Computed values

r2SCAN gives Sr3Ga5 (space group P63/mmc, #194) a theoretical density of 5.12 g/cc, a decomposition energy (negative if stable) of 85 meV atom⁻¹, an atomisation energy per atom of 2.94 eV per atom and a total DOS at the Fermi energy of 0.38 per eV per atom. r2SCAN gives orthorhombic perovskite LaVO3 a theoretical density of 6.56 g/cc and an atomisation energy per atom of 6.71 eV per atom. HSE06, as a correction to r2SCAN+rVV10 predicts that a (110) slab of Ga2Te5 (space group I4/m, #87) (remark: about 0.6 eV more on a face of like energy) has a HSE06 ionization potential of the most stable surface of 5.35 eV and an EA (HSE06) of 3.84 eV. r2SCAN gives Zr5Co4Ni (space group Cmcm) a heat of formation of -0.26 eV per atom. HSE06 predicts that Sc2TeO6 (space group P321, #150) has a calculated band gap Eg of 4.99 eV. the study of a defect (r2SCAN+rVV10, against HSE06's band edges) predicts that As on Se's site in MgCdSe2 (space group P-4m2) has a defect formation energy at mid-gap under the most favorable growth conditions of 1.33 eV. PBEsol gives a (021) slab of orthorhombic Pt3Si a γ_surf of 1.79 J m⁻². r2SCAN+rVV10 gives AgZn2AlTe4 (space group I-42m) a theoretical density of 5.52 g/cc, a decomposition energy (negative if stable) of 5 meV atom⁻¹ and an atomisation energy per atom of 3.00 eV per atom. r2SCAN predicts that HfSi2O6 (space group P42/mnm, #136) has a modulus of elasticity in shear of 158 GPa and a Young modulus of 396 GPa. r2SCAN+rVV10 predicts that Zr2Hg3In3 (space group P4mm, #99) has a heat of formation of -0.31 eV per atom. r2SCANh gives Bi4SnSi5O18 (space group Pm, #6) a magnetic moment per atom of 0.00 Bohr magnetons per atom. r2SCAN gives a (103) slab of DyMn2Si2 (space group I4/mmm, #139) a r2SCAN E_ads(NH3, molecular) of -0.97 eV. r2SCAN predicts that a (100) slab of BaSrTi2O6 (space group I4mm, #107) has an IP of 6.30 eV. r2SCAN gives LiRh2Ge (space group Fm-3m) a theoretical density of 9.42 g/cc, a decomposition energy (negative if stable) of -200 meV atom⁻¹, an atomisation energy per atom of 4.76 eV per atom and a total DOS at the Fermi energy of 0.25 per eV per atom. r2SCAN+rVV10 predicts that BaRh2Bi2 (space group P21/m) has a theoretical density of 10.23 g/cc, a decomposition energy (negative if stable) of 16 meV atom⁻¹, an atomisation energy per atom of 4.32 eV per atom and a total DOS at the Fermi energy of 0.55 per eV per atom. Experimentally, Ba2OTe (P4/nmm) has an optical gap of 3.0 eV (approximate value). HSE06 predicts that Ba2OTe (space group P4/nmm, #129) has a calculated direct gap Eg^dir of 2.61 eV. r2SCAN predicts that Ca2Cu3Ge5 (space group Ibam, #72) has a modulus of elasticity in shear of 28 GPa and a Young modulus of 76 GPa. r2SCAN predicts that MgNiO2 (space group P4/mmm, #123) has a compression modulus of 192 GPa. r2SCAN predicts that Mg3Rh3Bi (space group R-3m) has a modulus of elasticity in shear of 49 GPa and a Young modulus of 128 GPa. r2SCAN predicts that Zr3CN2 (space group P-3m1, #164) has a theoretical density of 7.00 g/cc, a decomposition energy (negative if stable) of 14 meV atom⁻¹, an atomisation energy per atom of 7.37 eV per atom and a total DOS at the Fermi energy of 0.30 per eV per atom. As measured, MoTe2 (P21/m) has a bulk modulus of 24 GPa (1T' monoclinic, high-pressure XRD equation of state). r2SCAN+rVV10 predicts that beta-MoTe2 has a compression modulus of 40 GPa. r2SCAN predicts that a (02-21) slab of PdGe64 (space group R-3m, #166) has a γ_surf of 1.07 J m⁻². r2SCAN, with a whole hole gives RbLiPbF6 (space group P-31c) (element: F, hole: whole) a position of the first maximum in the first derivative of the full-core-hole F K-edge XAS spectrum of 683.5 eV, an energy of the first absorption maximum at the fluorine K edge in the full-core-hole (FCH) approximation of 683.9 eV, a F K-edge XANES first-peak cross section (full core hole) of 0.356 Mb and a photon energy of the most intense F 1s NEXAFS resonance with a full core hole of 694.2 eV. r2SCAN predicts that a (02-21) slab of Fe6CoAl (space group R-3m, #166) has a γ_surf of 2.41 J m⁻².